{"compound": "RbNaTcBr₆", "space_group": "P3̄1c, #163", "method": "r²SCAN+rVV10", "volume per atom [Å3/atom]": 34.7}
{"compound": "Ni₂PaTeO₈", "space_group": "Cmmm, #65", "method": "r²SCAN+U", "volume per atom [Å3/atom]": 11.6}
{"compound": "RbTlCuBr6", "space_group": "P1", "method": "r²SCAN+rVV10", "volume per atom [Å3/atom]": 33.0}
{"compound": "K₂NaMnBr₅", "space_group": "Cmc2₁, #36", "method": "r²SCAN+U+rVV10", "volume per atom [Å3/atom]": 29.7}
{"compound": "YAu₃", "space_group": "P6₃/mmc, #194", "method": "r2SCAN", "volume per atom [Å3/atom]": 20.1}
{"compound": "C5H8N4O4", "space_group": "Cc", "method": "r²SCAN+rVV10", "volume per atom [Å3/atom]": 8.9, "measured": "volume 9.56 Å³/atom (293 K, diffraction)"}
{"compound": "Ba₂Sr₄Bi₃F₂", "space_group": "I4/mmm, #139", "method": "r²SCAN+rVV10", "volume per atom [Å3/atom]": 32.9}
{"compound": "Rb3Nb2AsSe11", "space_group": "Cc", "method": "r²SCAN+rVV10", "volume per atom [Å3/atom]": 29.0, "measured": "volume 29.12 Å³/atom (diffraction)"}
{"compound": "Y₃Co₄Si₄", "space_group": "Immm, #71", "method": "r2SCAN", "volume per atom [Å3/atom]": 16.3}
{"compound": "Ti₆VRu₅", "space_group": "Immm, #71", "method": "r2SCAN", "volume per atom [Å3/atom]": 14.6}
{"compound": "ScPtZn₁₁", "space_group": "C2/m, #12", "method": "r2SCAN", "volume per atom [Å3/atom]": 14.9}
{"compound": "K2Cu3CoF12", "space_group": "P-1", "method": "r²SCAN+U", "volume per atom [Å3/atom]": 13.9}